According to revTPSS, ZrMo₆P₄ in P6̄m2, #187 has a N(E) within ~0.4 eV of EF of 0.691 states/eV per atom.
At the revTPSS level, Mn₂Ga₅ in P4/mbm, #127 shows a N(E) within ~0.4 eV of EF of 0.424 states/eV per atom, a spin polarisation in the vicinity of the Fermi level of -14.74 % and a largest local spin magnetic moment μ_spin of 2.357 μB. Measurements on it find an ordered moment of 1.777 μB (for Mn, neutron diffraction).
According to DFT (r2SCAN), Co4RhNiAl6 in Imm2 has a N(E) within ~0.4 eV of EF of 0.347 states/eV per atom, a spin polarisation in the vicinity of the Fermi level of 38.40 % and a largest local spin magnetic moment μ_spin of 0.700 μB.
At the hybrid DFT (HSE06) level, Cu₈Sn₃ in C2/m, #12 shows a N(E) within ~0.4 eV of EF of 0.250 states/eV per atom.
According to DFT (r2SCAN), Ir₃NiSi₂ in Ibam, #72 has a N(E) within ~0.4 eV of EF of 0.601 states/eV per atom and a total-energy difference E − E(ordered P4̄m2) of 13.94 meV atom⁻¹.
At the r2SCAN-L level, Hf3Ta2WN6 in P3m1 shows a N(E) within ~0.4 eV of EF of 0.324 states/eV per atom.
At the DFT (r2SCAN) level, MnCo₅Ga₆ in Cmmm, #65 (at the lattice parameters of MnCo₅Al₆) shows a N(E) within ~0.4 eV of EF of 0.441 states/eV per atom, a spin polarisation in the vicinity of the Fermi level of 9.10 % and a largest local spin magnetic moment μ_spin of 3.355 μB.
According to optB88-vdW, MoSeTe in Pm (-1.5% biaxial strain in the (001) plane) has a N(E) within ~0.4 eV of EF of 0.312 states/eV per atom.
According to vdW-DF-cx, MnNi₄Ge₆ in I4̄2m, #121 has a N(E) within ~0.4 eV of EF of 0.498 states/eV per atom, a spin polarisation in the vicinity of the Fermi level of -14.24 % and a largest local spin magnetic moment μ_spin of 3.719 μB.
According to GAM, Ga4Sb4P5As3 in Pmm2 (remark: doubtful: it relaxed to a cell whose proportions differ from the given one's by over 8%) has a N(E) within ~0.4 eV of EF of 0.369 states/eV per atom.
According to DFT (r2SCAN), La₄Pb₃ in R3̄, #148 (remark: doubtful) has a N(E) within ~0.4 eV of EF of 0.420 states/eV per atom.
According to DFT (PBEsol), Cu₃AsS₄ in Pmc2₁, #26 has a N(E) within ~0.4 eV of EF of 0.614 states/eV per atom and a total-energy difference E − E(ordered Pmn21) of 57.91 meV atom⁻¹.
According to DFT (PBEsol), IrCo₂Ni₈ in C2/m, #12 (ε_[010] = -2%, uniaxial) has a N(E) within ~0.4 eV of EF of 1.363 states/eV per atom, a spin polarisation in the vicinity of the Fermi level of -43.43 %, a largest local spin magnetic moment μ_spin of 1.733 μB, an E_strain of 2.328 meV atom⁻¹ and an axial stress under uniaxial loading (tensile positive) of -3.365 GPa.
According to DFT (PBEsol), Ba₇AlBi₂O₂ in I4/mmm, #139 has a N(E) within ~0.4 eV of EF of 0.479 states/eV per atom.
At the M06-SX level, Ag₈CuSn₃ in P3m1, #156 (remark: doubtful) shows a N(E) within ~0.4 eV of EF of 0.205 states/eV per atom.
According to MGGAC, Ge4S5Te3 in P3m1 has a N(E) within ~0.4 eV of EF of 0.358 states/eV per atom.